Task: estimate the DFT-PBEsol result for ordered BaSn0.75Ge2.25 (Cm, #8) ([001] axis strained uniaxially by +0.8%).
Answer: volume per atom 25.3 Å^3/atom

Task: estimate the SCAN result for TlScF6 (R-3).
Answer: average electron effective mass 0.87 m0

Q: What does SOGGA give for rock salt YSe (Fm-3m, #225)?
A: The volume per atom is 22.8 Å^3/atom.
In experiments on it, the volume is 23.76 Å³/atom (diffraction).

Q: What does HSE06+D3 give for IF5 (Cmc21, #36)?
A: The density is 3.616 g cm⁻³, the average nearest-neighbor distance ⟨d_NN⟩ is 1.863 Å, the cell length c is 8.543 Å and the ⟨d_NN⟩ (I site, 5-fold coordination) is 1.872 Å.
Experiment gives IF5 (C2/c) a density of 3.75 g/cm³ (273 K).